DFT results

| compound | space group | case | experimental value | functional | remark | result |
|---|---|---|---|---|---|---|
| FeCoPt2B4 | Pm | -1.6% biaxial strain in the (100) plane | - | MACE-MPA-0 (machine-learned potential) | doubtful: it relaxed to a cell whose proportions differ from the given one's by over 8% | volume 10 Å³ per atom |
| Al6PAs2Sb3 | P3m1, #156 | - | - | PBEsol | - | calculated band gap 0.4 eV |
| NdNaOS | P4/nmm, #129 | - | - | PBEsol | - | largest spin moment on one atom 2.865 μB |
| Ti3Mn | Pm-3m, #221 | - | - | SevenNet-0 (machine-learned potential) | - | energy of formation 0.0 eV per atom |
| Ta2Nb3VN6 | P3m1, #156 | +3% uniaxial strain along [1-100] | - | PET-MAD-S 1.6 (machine-learned potential) | - | volume 11 Å³ per atom |
| Ta2Se3S | - | two-dimensional crystal | - | PBE | doubtful: it includes the strain energy of another functional's geometry | energy of formation -0.8 eV per atom |
| Ca3NBi | Pm-3m, #221 | on the lattice of Sr3NBi | - | r²SCAN | - | lowest optical phonon at the zone centre (negative if imaginary) 53.50 cm⁻¹ |
| TiTa | Cmmm, #65 | - | - | PBEsol | without LO-TO splitting | top optical phonon 175 cm⁻¹ |
| InGaZnO4 | R3m, #160 | - | InGaZnO4 (R-3m): band gap 3.27 eV (powder, optical gap) | HSE06 | - | calculated smallest direct gap 3.099 eV |
| Y2RhZn | P4/mmm, #123 | +3% biaxial strain in the (001) plane | - | PBE | - | mean in-plane stress, positive in tension 3.564 GPa |
| VTi2NbSi8 | Amm2, #38 | - | - | PET-OMAD-S (machine-learned potential) | without LO-TO splitting | top optical phonon 472 cm⁻¹ |
| Al5PAs4 | R3m, #160 | - | - | SevenNet-0+D3(BJ) (machine-learned potential) | without LO-TO splitting | top optical phonon 417 cm⁻¹ |
| GaAlAsSb | P3m1, #156 | - | - | PBEsol | doubtful: the gap is so narrow that the bands may be crossed or inverted | calculated band gap 0.1 eV |
| LaYO3 | P3m1, #156 | - | - | PW91 | - | energy of formation -3.5 eV per atom |
| La2PdNiGa4 | Amm2 | -1% uniaxial strain along [010] | - | PBEsol | - | volume 20 Å³ per atom |
| La2FeSiO6 | P-1, #2 | - | - | PBE+U | - | energy of formation -3.2 eV per atom |
| 1T-HfSe2 | - | +3% biaxial strain in the (0001) plane | - | LDA | without LO-TO splitting | top optical phonon 205 cm⁻¹ |
| Pt2CoNi2Al5 | C2/m, #12 | +0.8% uniaxial strain along [010] | - | PBEsol | - | longest distance from Al to its first shell of neighbours 3.089 Å; mean transverse strain -0.291 % |
| V2Al5 | P4/mbm, #127 | - | - | PBEsol | - | lattice constant a 8.952 Å; lattice constant c 2.693 Å; density 3.643 g/cm³; mean distance to the nearest neighbour 2.662 Å; shortest distance from Al to its first shell of neighbours 2.641 Å; longest distance from Al to its first shell of neighbours 2.925 Å |
| ZrTiGe2 | Pmn21, #31 | - | - | PET-OMat-S (machine-learned potential) | without LO-TO splitting | top optical phonon 271 cm⁻¹ |
| In2AlPAs2 | P3m1, #156 | - | - | PBEsol | - | lattice constant a 4.158 Å; lattice constant c 10.19 Å; density 4.760 g/cm³; mean distance to the nearest neighbour 2.505 Å |
| BaTe2 | I4/mcm | -1% biaxial strain in the (001) plane | - | PBEsol | without LO-TO splitting | top optical phonon 174 cm⁻¹ |
| Ni2GeSi | Pmm2, #25 | +2.4% uniaxial strain along [001] | - | PBE | - | density of states within about 0.2 eV of the Fermi level 0.316 states/eV per atom; mean Fermi velocity 5.965 10⁵ m/s |
| Ge2BiGaTe5 | P3m1, #156 | - | - | LDA | - | energy of formation -0.1 eV per atom |